Simulation summary

Formula & Symmetry & Case & Theory & Remark & Volume [Å³/atom] & lab value \\
\hline
trigonal V2SiMoC4 & P3m1, No. 156 & - & SCAN & - & 11.4 & - \\
cubic tantalum metal & Im-3m, No. 229 & (111) biaxial strain, ε = -1% & EAM (force field) & - & 17.8 & unstrained Ta (Im-3m): volume = 18.06 Å³/atom (diffraction) \\
PbSi4GeC4 & Cm & - & r2SCAN meta-GGA & - & 13.5 & - \\
hexagonal In5Ba & P6/mmm, No. 191 & - & DFT-LDA & - & 27.1 & - \\
tetragonal V2Ta2GeSi & P4mm, No. 99 & - & AM05 & - & 14.6 & - \\
rhombohedral ZnBeTe2 & R3m, No. 160 & (0001) biaxial strain, ε = +1.5% & r2SCAN meta-GGA & - & 26.2 & - \\
orthorhombic Zr3SeS & Cmcm, No. 63 & - & r2SCAN meta-GGA & - & 21.0 & - \\
tetragonal Ni3WTi4 & P4/mmm, No. 123 & - & EAM (force field) & doubtful: it relaxed to a cell whose proportions differ from the given one's by over 8% & 14.9 & - \\
tetragonal InTi3 & I4/mmm, No. 139 & +1% uniaxial deformation along [001] & MACE-MPA-0 (machine-learned potential) & - & 18.1 & - \\
hexagonal CsC & P-62m, No. 189 & - & DFT (PBEsol) & - & 30.3 & - \\
trigonal Zr2CN & P3m1, No. 156 & - & DFT (PBEsol) & - & 12.3 & - \\
BaSe2S & P-421m & -2% uniaxial strain along [100] & HISS & - & 27.7 & - \\